{"compound": "GaF3", "space_group": "R-3m", "experiment": "GaF3 (R-3c): volume 11.77 Å³/atom (293 K, diffraction)", "method": "PET-MAD-S 1.6 (machine-learned potential)", "volume [Å³ per atom]": 13.3}